Simulation summary

Task: estimate the r²SCAN+rVV10 result for Sn3Si4C3Ge4 (#160) (external pressure of 6 GPa).
Answer: volume change -7.314 %

Task: estimate the r2SCAN result for anatase (titanium dioxide) (initially C2/c).
Answer: volume per atom 11.5 A^3/atom
In the lab, it shows a volume of 11.37 Å³/atom (298 K, diffraction).

Task: estimate the PET-OMAD-S (machine-learned potential) result for NbLaBa2O6 (#12) ((001) in-plane biaxial strain of -2.4%) (remark: without LO-TO splitting).
Answer: highest phonon wavenumber at q = 0 (without LO–TO splitting) 734 1/cm

Q: What does HSE06@PBE give for a sheet of PdPtSe2S2?
A: The calculated bandgap is 2.09 eV.

Task: estimate the PBEsol result for Ge2SeTe (#8) (sheared by +1.2% between the [100] and [010] axes) (remark: doubtful: a label or description may not fit the structure that was computed).
Answer: energy relative to the unstrained structure 0.253 meV atom⁻¹ and τ 0.289 GPa

Q: What does PET-OMat-S (machine-learned potential) give for HfTa3O8 (C2/m)?
A: The volume per atom is 12.2 A^3/atom.

Task: estimate the SCAN result for Nb3Bi (Pm-3n) (remark: doubtful).
Answer: D(E) averaged from about 0.2 eV below to about 0.2 eV above EF 0.361 states/eV per atom

Q: What does LDA give for Al2CoRu (#123) ((001) in-plane biaxial strain of -1.6%)?
A: The D(E) averaged from about 0.2 eV below to about 0.2 eV above EF is 0.553 states/eV per atom and the average Fermi velocity is 4.000 10⁵ m/s.

Q: What does LAK give for antifluorite magnesium germanide (#225) (lattice fixed to that of Mg2Si)?
A: The calculated bandgap is 0.69 eV.
In the lab, unstrained Mg2Ge (antifluorite, Fm-3m) shows a band gap of 0.54 eV (298 K, indirect).

Task: estimate the r²SCAN+rVV10 result for AlNi6Fe (#123) (remark: doubtful: it includes the strain energy of another functional's geometry).
Answer: formation energy per atom -0.27 eV per atom

Q: What does PBE+U give for NdSe (Fm-3m) (on the lattice of NdTe)?
A: The net spin moment is 2.00 Bohr magnetons per atom.

Task: estimate the PBEsol result for PbSnCs2I6 (#123) (remark: without LO-TO splitting).
Answer: highest phonon wavenumber at q = 0 (without LO–TO splitting) 121 1/cm